Computed values

With LAK, we obtain for HfVO4 (P-4m2) (remark: doubtful: it includes the strain energy of another functional's geometry) a formation enthalpy of -3.16 eV per atom.

Calculations on NbTaHfC3 (#156) with PBE (remark: doubtful: it includes the strain energy of another functional's geometry) yield a formation enthalpy of -0.76 eV per atom.

With PBE, we obtain for CoTiGe (#189) (remark: doubtful: it includes the strain energy of another functional's geometry) a formation enthalpy of -0.53 eV per atom.

With LDA, we obtain for ordered NaLiSe0.5Te0.5 (#99) a formation enthalpy of -1.10 eV per atom.

With PBEsol, we obtain for a sheet of Ga2SeS a formation enthalpy of -0.59 eV per atom.

With PW91, we obtain for ordered Cd0.2Hg0.8S (#119) (remark: doubtful: it includes the strain energy of another functional's geometry) a formation enthalpy of -0.22 eV per atom.

Calculations on Rb2LiFeF6 (P-3m1) with r2SCAN (remark: doubtful: it includes the strain energy of another functional's geometry) yield a formation enthalpy of -2.93 eV per atom.

Calculations on β-MnSe with LDA (remark: not the ground state) yield a formation enthalpy of 0.11 eV per atom. In experiments on MnSe (Fm-3m), the formation enthalpy is -160 kJ/mol, or -0.85 eV/atom (powder, vapour decomposition).

Calculations on InP (#187) with RPBE yield a formation enthalpy of 0.18 eV per atom. Experiment gives InP (F-43m) a formation enthalpy of -75 kJ/mol, or -0.39 eV/atom (298 K, thermochemical tables).

Calculations on ZrNi4Sn (F-43m) with rev-vdW-DF2 (remark: doubtful: it includes the strain energy of another functional's geometry) yield a formation enthalpy of -0.40 eV per atom.

Calculations on AgMo3S3 (#176) with PBEsol (remark: doubtful: it includes the strain energy of another functional's geometry) yield a formation enthalpy of -0.47 eV per atom.

With PBEsol, we obtain for Y2InGaO6 (R3) a formation enthalpy of -2.66 eV per atom.

With PBEsol, we obtain for BiGaPAs (Pmm2) a formation enthalpy of 0.11 eV per atom.

With LDA, we obtain for WRu3O8 (Pmmm) a formation enthalpy of -1.72 eV per atom.

With PBE+D3(BJ), we obtain for ordered InTe0.5Se0.5 (#160) a formation enthalpy of -0.36 eV per atom.

Calculations on Ni3Ir3WTi (#25) with rSCAN (remark: doubtful: it includes the strain energy of another functional's geometry) yield a formation enthalpy of -0.39 eV per atom.